Simulation summary

Experimentally, NaMnF3 (Pnma) has a volume of 12.76 Å³/atom (diffraction). At the r²SCAN+U level, sodium trifluoromanganate (NaMnF3) in R3c shows a volume per atom of 13 A^3/atom.

According to r²SCAN, BeAgF3 in C2/c has a first-neighbor distance r(Be–F) of 1.51 Å and a first-neighbor distance r(Ag–F) of 2.42 Å.